Formula, Symmetry, Theory, Bulk modulus [GPa], measured
RhCo2, "Immm, no. 71", MACE-MPA-0 (machine-learned potential), 208, -
MgScGaO4, "R3m, no. 160", PBEsol, 168, -
Sn2GeSiO8, "Pmmm, no. 47", rigid-ion Morse (force field), 254, -
Ti4HfRuC2N4, C2, MACE-MPA-0 (machine-learned potential), 228, -
GaAlPSb, R3m, PBEsol, 66, -
rock-salt lead monoselenide, -, PBEsol, 54, bulk modulus = 54.1 GPa
KTl2Li3I3Br3, "Cm, no. 8", PET-MAD-S 1.6 (machine-learned potential), 20, -
Zn3SSeTe, Cm, Stillinger-Weber (force field), 82, -
HfGeSi4N8, "Pm, no. 6", GFN1-xTB (tight binding), 155, -
AlB3Sb2As2, Pm, MACE-MPA-0 (machine-learned potential), 87, -
SiGe3, "P-4m2, no. 115", LDA, 79, -
Hf4AgZnAlGa5, "P-1, no. 2", PET-OMAD-S (machine-learned potential), 119, -